Calculated properties

[DFT-PBEsol] MnFeCo3Ni3 [C2/m]: longitudinal speed of sound in a polycrystal = 6.153 km/s, transverse speed of sound in a polycrystal = 3.444 km/s, elastic Debye temperature = 519.9 K
[DFT-PBEsol] Al3 Cr4 Nb1 [P4/mmm, #123]: longitudinal speed of sound in a polycrystal = 6.811 km/s, transverse speed of sound in a polycrystal = 3.980 km/s, elastic Debye temperature = 547.1 K
[DFT-PBEsol] MnFe8Ni3 [Pmmm]: longitudinal speed of sound in a polycrystal = 5.911 km/s, transverse speed of sound in a polycrystal = 2.998 km/s, elastic Debye temperature = 448.1 K
[SevenNet-l3i5 (machine-learned potential)] L12 Ni3Ge: longitudinal speed of sound in a polycrystal = 5.545 km/s, transverse speed of sound in a polycrystal = 2.756 km/s, elastic Debye temperature = 409.8 K
[N12] Bi1 Ga1 Nb6 [Pm-3, #200] (remark: doubtful: the cell is unstable against strain in DFT): longitudinal speed of sound in a polycrystal = 5.075 km/s, transverse speed of sound in a polycrystal = 2.470 km/s, elastic Debye temperature = 315.6 K
[DFT-PBEsol] As1 Sc1 Ti2 [Cmcm, #63]: longitudinal speed of sound in a polycrystal = 6.038 km/s, transverse speed of sound in a polycrystal = 3.266 km/s, elastic Debye temperature = 418.7 K
[DFT-PBEsol] NpSb [P4/mmm]: longitudinal speed of sound in a polycrystal = 3.251 km/s, transverse speed of sound in a polycrystal = 1.697 km/s, elastic Debye temperature = 195.6 K
[DFT (r2SCAN)] MnFePd3Ni3 [C2/m]: longitudinal speed of sound in a polycrystal = 5.551 km/s, transverse speed of sound in a polycrystal = 2.994 km/s, elastic Debye temperature = 424.2 K
[PET-OMat-S (machine-learned potential)] cubic perovskite NaTaO3: longitudinal speed of sound in a polycrystal = 7.141 km/s, transverse speed of sound in a polycrystal = 4.055 km/s, elastic Debye temperature = 576.7 K
[DFT-PBEsol] Cd1 Co1 Ni2 [P4/mmm, #123]: longitudinal speed of sound in a polycrystal = 5.200 km/s, transverse speed of sound in a polycrystal = 2.663 km/s, elastic Debye temperature = 382.8 K
[PET-OMat-S (machine-learned potential)] Heusler TiFe2Si: longitudinal speed of sound in a polycrystal = 7.925 km/s, transverse speed of sound in a polycrystal = 4.649 km/s, elastic Debye temperature = 680.1 K
[DFT (r2SCAN)] Ge1 Ir1 [F-43m, #216]: longitudinal speed of sound in a polycrystal = 3.832 km/s, transverse speed of sound in a polycrystal = 1.155 km/s, elastic Debye temperature = 143.0 K [experimental value: Ge1 Ir1 (orthorhombic MnP-type, Pnma): Debye temperature 158 K (ceramic, calorimetric, low-temperature specific heat fit below 6 K)]
[MACE-MPA-0 (machine-learned potential)] CrC [Fm-3m]: longitudinal speed of sound in a polycrystal = 8.868 km/s, transverse speed of sound in a polycrystal = 4.355 km/s, elastic Debye temperature = 724.9 K
[DFT (r2SCAN)] Ag1 Hf1 Zr1 [I4mm, #107]: longitudinal speed of sound in a polycrystal = 4.245 km/s, transverse speed of sound in a polycrystal = 2.225 km/s, elastic Debye temperature = 269.4 K
[PET-OMat-S (machine-learned potential)] Fe1 N1 Sc3 [Pm-3m, #221]: longitudinal speed of sound in a polycrystal = 6.559 km/s, transverse speed of sound in a polycrystal = 3.852 km/s, elastic Debye temperature = 496.3 K
[hybrid DFT (HSE06)] ordered W0.25Mo0.75 [Fm-3m, #225], pressurized to 5 GPa: longitudinal speed of sound in a polycrystal = 6.451 km/s, transverse speed of sound in a polycrystal = 3.534 km/s, elastic Debye temperature = 472.9 K